Calculated properties

As4 B2 Ga3 Sb1 (R3m)
functional: PBE
cell volume per atom: 20.8 Å³/atom

TaW4Ru3 (P4/mmm)
functional: revTPSS
cell volume per atom: 15.0 Å³/atom

hexagonal close-packed elemental magnesium, -3.6% (11-20) biaxial strain
functional: PBEsol
cell volume per atom: 21.7 Å³/atom
experimental value: unstrained Mg (P63/mmc): volume = 23.79 Å³/atom (diffraction)

VCoSi (F-43m), -3% biaxial strain in the (001) plane
functional: PBE
cell volume per atom: 12.8 Å³/atom
experimental value: unstrained VCoSi (Pnma): volume = 12.23 Å³/atom (293 K, diffraction)

NbMo2TaS8 (P-6m2), at 1 GPa
functional: PBE+D3(BJ)
cell volume per atom: 17.7 Å³/atom

zavaritskite (bismuthyl fluoride) (P4/nmm)
functional: r²SCAN
cell volume per atom: 14.5 Å³/atom
experimental value: volume = 14.57 Å³/atom (diffraction)

B20 CoSi (P213)
functional: PET-OMAD-S (machine-learned potential)
cell volume per atom: 10.5 Å³/atom

L11 CuNi (R-3m)
functional: LDA
cell volume per atom: 10.4 Å³/atom

MgZn3Se4 (R-3m)
functional: SevenNet-l3i5 (machine-learned potential)
cell volume per atom: 19.8 Å³/atom

Mo3 N4 W1 (P63mc), -2% (0001) biaxial strain
functional: PBEsol
cell volume per atom: 9.6 Å³/atom

zinc monoxide (P42/mnm)
functional: rev-vdW-DF2
cell volume per atom: 12.7 Å³/atom
experimental value: ZnO (P63mc): volume = 11.90 Å³/atom (293 K, diffraction)

CuZr (Pm-3m), -0.5% uniaxial strain along [110]
functional: SevenNet-0 (machine-learned potential)
cell volume per atom: 17.5 Å³/atom